K2NaLiSSe in Pmm2, biaxial ε_∥ = -0.5%, (100) plane | DFT (PBEsol) | static dielectric constant ε_0 10
AlAsS3Se in P1 | DFT (PBEsol) (remark: without LO-TO splitting) | highest-frequency Γ mode without LO–TO splitting 442 cm-1
TiV2Ru in F-43m | mBEEF | ΔH_f -0.3 eV/atom
Ba2Ac2O4IBr in Amm2 | DFT (PBEsol) | calculated E_g 3.1 eV
YMgPd6 in P4/mmm | DFT (PBEsol) | calculated E_g 0.0 eV
MgZn2O3 in I-4m2, biaxial ε_∥ = -1%, (001) plane | RS-DDH | calculated smallest valence-to-conduction band gap at the same k-point 3.799 eV; vs measured: MgZn2O3 (alloy, P63mc): band gap 3.99 eV (film, optical transmission)
AGSe in R-3m, at the lattice parameters of AgInSe2 | DFT-LDA | lowest zone-center optical phonon frequency (negative if imaginary) 18.25 cm-1
NbRuB in P-62m | HISS | DOS near E_F (about ±0.2 eV) 0.444 states/eV per atom
SrBe2PAs in I4mm | r2SCAN meta-GGA | directionally averaged hole effective mass (harmonic mean) 0.234 m₀
Pt in I4/mmm | DFT-LDA | ab-plane ρ × λ 4.106 10⁻¹⁶ Ω m² | c-axis resistivity scaling figure of merit (ρ_0λ) 3.438 10⁻¹⁶ Ω m²
Y2NiZnSi2 in Pmm2, under 10 GPa | PET-OMat-S (machine-learned potential) | lowest zone-center optical phonon frequency (negative if imaginary) 133.2 cm-1
Y3Lu5O4 in C2 | r2SCAN meta-GGA | average distance from the Lu site to its 3 nearest neighbors 2.361 angstrom